DFT (r2SCAN) predicts that CuSc5Se8 in F-43m has a total (electronic + ionic) dielectric constant of 15.2.
DFT (r2SCAN) predicts that BeZnSi₂As₄ in I-4 has a one-dimensional rms displacement of Be atoms at 298 K of 0.096 Å, a one-dimensional rms displacement of Zn atoms at 298 K of 0.094 Å, a one-dimensional rms displacement of Si atoms at 298 K of 0.079 Å and a one-dimensional rms displacement of As atoms at 298 K of 0.079 Å.
HSE06 + spin-orbit coupling predicts that electrons in CaHPO4 in P1 has a thermoelectric power (TEP) at 900 K with doping of 1e+18 per cubic centimetre of -552 uV/K, a thermoelectric power (TEP) at 900 K with doping of 1e+19 per cubic centimetre of -355 uV/K and a thermoelectric power (TEP) at 900 K with doping of 1e+20 per cubic centimetre of -170 uV/K.
r2SCAN + spin-orbit coupling predicts that Ge8Te7Se in R3m (remark: The undoped crystal's own electrons and holes change the coefficient by 10 μV/K or more up to 10¹⁸ per cm³ at 600 K and up to 10¹⁹ at 900 K, and the second set's often at heavier doping and lower temperature too. Those values hang on the gap, and on giving electrons and holes the same relaxation time. r2SCAN usually makes a gap too narrow. HSE06 gives these bands a gap of 0.52 eV) has an intrinsic electrical conductivity in the a direction divided by the relaxation time at 300 K of 0.0016 ×10¹⁸ per Ω m s, an intrinsic electrical conductivity in the a direction divided by the relaxation time at 600 K of 0.18 ×10¹⁸ per Ω m s, an intrinsic electrical conductivity in the a direction divided by the relaxation time at 900 K of 1.3 ×10¹⁸ per Ω m s, an intrinsic c-axis conductivity normalised by the relaxation time τ at 300 K of 0.0032 ×10¹⁸ per Ω m s, an intrinsic c-axis conductivity normalised by the relaxation time τ at 600 K of 0.24 ×10¹⁸ per Ω m s and an intrinsic c-axis conductivity normalised by the relaxation time τ at 900 K of 1.3 ×10¹⁸ per Ω m s.
r2SCAN + spin-orbit coupling gives electrons in SrGa4O7 in C2/c a thermoelectric power (TEP) at 900 K with doping of 1e+18 per cubic centimetre of -510 uV/K, a thermoelectric power (TEP) at 900 K with doping of 1e+19 per cubic centimetre of -314 uV/K and a thermoelectric power (TEP) at 900 K with doping of 1e+20 per cubic centimetre of -137 uV/K.
PBEsol + spin-orbit coupling gives ThHg₂ in P6₃/mmc an electron-phonon resistivity at 300 K of 74.0 μΩ-cm.
r2SCAN+U+rVV10 predicts that Hg₃VS₂F₆ in C2/m (at 300 K) has a κL of 1.1 W/m·K, a kL (no isotope scattering) of 1.1 W/m·K, a polycrystalline lattice thermal conductivity (100 nm grain size) of 0.94 W/m·K, a lattice thermal diffusivity (D_lat) of 0.54 mm²/s, a ρc_v of 2.11 MJ/(m³ K) and an anharmonic linewidth/frequency (heat-capacity-weighted, %) of 7.1.
r2SCAN+rVV10 and r2SCAN gives MgCd2Te3 in Cc a frequency ω of the strongest infrared-active mode of 248 cm^-1, an intensity of the strongest IR band of 187 km/mol, a summed IR intensity ΣI_IR of 995 km/mol and a maximum polar LO phonon wavenumber of 266 cm^-1.
r2SCAN + spin-orbit coupling gives mobile electrons in Li₂O₂ in Pnma a thermoelectric power (TEP) at 600 K with doping of 1e+18 per cubic centimetre of -806 uV/K, a thermoelectric power (TEP) at 600 K with doping of 1e+19 per cubic centimetre of -608 uV/K, a thermoelectric power (TEP) at 600 K with doping of 1e+20 per cubic centimetre of -410 uV/K and a thermoelectric power (TEP) at 600 K with doping of 1e+21 per cubic centimetre of -214 uV/K.
r2SCAN+rVV10 predicts that KCuTe in P6₃/mmc has a mean vibrational wavenumber of the K sublattice of 116 cm^-1, a mean vibrational wavenumber of the Cu sublattice of 124 cm^-1 and a mean vibrational wavenumber of the Te sublattice of 105 cm^-1.
DFT (r2SCAN) predicts that CaO₂ in Pna2₁ has a Ps of 2.4 μC/cm2, an upper bound on the polarization switching barrier of 36.2 meV/atom, a polar well depth ΔE per atom (upper bound) of 36.2 meV/atom, an intrinsic coercive field Ec (upper bound) of 305 MV/cm and an energy of the nonpolar reference structure relative to the polar phase of 36.2 meV/atom.
DFT (r2SCAN) gives Sr₂BiInO₆ in P2₁/c (at 600 K) a lattice thermal conductivity (κl) along [100] of 1.9 W/m·K, a κ_lat (b axis) of 1.9 W/m·K and a κL,c of 2.0 W/m·K.
r2SCAN+U and HSE06 predicts that Mg2CoNb2O8 in C2/c has a maximum polar LO phonon wavenumber of 865 cm^-1.
In experiments on GaSe (P-6m2), the thermal conductivity is 16.2 W/(m K) (single crystal, in the basal plane, 300 K, read from curves of Guseinov & Rasulov 1966). r2SCAN+rVV10 predicts that GaSe in P-6m2 (at 300 K) has a κL of 18 W/m·K, a kL (no isotope scattering) of 19 W/m·K, a polycrystalline lattice thermal conductivity (100 nm grain size) of 7.9 W/m·K, a lattice thermal diffusivity (D_lat) of 11 mm²/s, a ρc_v of 1.59 MJ/(m³ K) and an anharmonic linewidth/frequency (heat-capacity-weighted, %) of 0.70.
DFT (r2SCAN) gives SrRh₂Sn₂ in P4/nmm an a-axis resistivity at 300 K of 28 μΩ-cm and a resistivity parallel to c at 300 K of 86 μΩ-cm.
r2SCAN + spin-orbit coupling predicts that ordered CaTe₀.₈Se₀.₂ in Immm has a thermopower S (undoped, a direction, 900 K) of -152 uV/K, an undoped b-axis Seebeck coefficient at 900 K of -303 uV/K and an undoped c-axis Seebeck coefficient at 900 K of -309 uV/K.